First-principles data

[EAM (force field)] CuPt2Co (R-3m, rhombohedral): K0 = 211 GPa
[GGA-PBEsol] Nb3Ti3GeSi2 (P-62m, hexagonal): K0 = 178 GPa
[GGA-PBEsol] CsRbNaAs (P63mc): K0 = 13 GPa
[GGA-PBEsol] NiLa2N2 (Fmmm, orthorhombic): K0 = 122 GPa
[SevenNet-0 (machine-learned potential)] Co2MnGe (I4/mmm, tetragonal): K0 = 176 GPa
[PET-MAD-S 1.6 (machine-learned potential)] GaZnTi (P6_3/mmc, hexagonal): K0 = 101 GPa
[PET-OMat-S (machine-learned potential)] Fe3Mn2 (C2/m, monoclinic): K0 = 175 GPa; vs lab value: Fe3Mn2 (alloy, Fm-3m): bulk modulus 123 GPa (293 K, ultrasonic pulse-echo overlap)
[GGA-PBEsol] ordered CdSe0.25Te0.75 (Amm2, orthorhombic): K0 = 44 GPa
[GGA-PBEsol] Sn3AgAu3 (R-3, rhombohedral): K0 = 67 GPa
[GGA-PBEsol] NiPdV2 (Cmmm, orthorhombic): K0 = 225 GPa
[SevenNet-l3i5 (machine-learned potential)] Ga3PAs2 (C2/m, monoclinic): K0 = 74 GPa
[PET-OMat-S (machine-learned potential)] Sc7Ge2Te2 (Imm2, orthorhombic): K0 = 71 GPa
[r²SCAN] strontium nitride hydride (Sr2NH) (P-3m1, trigonal): K0 = 40 GPa
[GGA-PBEsol] Ni2Ru2Mo (I4mm, tetragonal): K0 = 280 GPa
[r²SCAN] ZnCaSr4 (P4/mmm, tetragonal): K0 = 16 GPa
[GGA-PBEsol] YPt2Pd3 (R-3m): K0 = 185 GPa